First-principles data

In experiments on unstrained KNbO3 (P4mm), the volume is 12.98 Å³/atom (diffraction). We ran PBEsol on tetragonal perovskite KNbO3 (uniaxially strained by -3% along [001]) and found that its V/N is 13 A^3/atom.